At the SevenNet-0+D3(BJ) (machine-learned potential) level, tetragonal CdF$_{6}$Hf in P4/mmm shows an incompressibility of 40 GPa. According to optB88-vdW, cubic Cs$_{2}$I$_{6}$Po in Fm$\bar{3}$m ((110)-plane biaxial strain: +1.5%) has a theoretical band-gap energy of 1.11 eV. At the MGGAC level, monoclinic BiCl$_{6}$Cr in C2 (keeping the BiCrBr$_{6}$ lattice) (remark: doubtful) shows an electron effective mass m* of 3.18 m_0. At the r2SCAN+rVV10 level, CoIr3 in Pm-3m (-1.2% biaxial strain in the (001) plane) shows an average DOS within approximately ±0.2 eV of the Fermi level of 1.333 states/eV per atom, a mean Fermi velocity ⟨v$_{F}$⟩ of 4.205 10⁵ m/s, an energy relative to the unstrained structure of 7.681 meV/atom and a mean in-plane stress σ$_{∥}$ (positive = tensile) of -7.735 GPa. At the PBEsol level, tetragonal CuP$_{2}$U in I4/mmm shows a formation energy of -0.66 eV/atom. According to SOGGA11, cubic CrFe$_{2}$Mn in Fm$\bar{3}$m has a formation energy of 0.08 eV/atom. According to MS1, β1-Cu3Al in Fm-3m (+0.5% uniaxial strain along [111]) has a volume of 12.0 Å^3/atom. At the LDA level, tetragonal CoNi$_{3}$V$_{2}$ in P4/mmm shows an average DOS within approximately ±0.2 eV of the Fermi level of 1.134 states/eV per atom, a spin polarization near the Fermi level of -28.86 % and a maximum local spin moment of 1.561 μ_B. According to PBEsol, orthorhombic Co$_{3}$PtSi$_{8}$ in Cmmm has an average DOS within approximately ±0.4 eV of the Fermi level of 0.287 states/eV per atom. At the r2SCAN level, rhombohedral BiO$_{3}$V in R3c shows a formation energy of -1.96 eV/atom. At the PET-OMAD-S (machine-learned potential) level, AuRhSe2 in P63/mmc shows a volume of 21.4 Å^3/atom. According to PBEsol, rhombohedral OZr$_{3}$ in R$\bar{3}$c ((11$\bar{2}$0)-plane biaxial strain: +2%) has a volume of 17.8 Å^3/atom. Measurements on unstrained OZr3 (R-3c) find a volume of 17.83 Å³/atom (diffraction). At the GW (G₀W₀@HSE06) level, monoclinic Ag$_{5}$ClTe$_{2}$ in C2/m shows a theoretical E$_{g}$^dir of 2.377 eV. According to PBEsol, tetragonal Ir$_{2}$LaSiSn in I4mm (keeping the LaIr$_{2}$GeSi lattice) has an average DOS within approximately ±0.2 eV of the Fermi level of 0.391 states/eV per atom. According to LDA, ψ-Au$_{3}$In$_{2}$ (remark: doubtful: it includes the strain energy of another functional's geometry) has a formation energy of -0.16 eV/atom. According to PET-OMAD-S (machine-learned potential), orthorhombic Pb$_{5}$Se$_{7}$Sn$_{2}$ in Immm (43% unlike-species pairs, Immm ordering) has a formation energy of -0.50 eV/atom.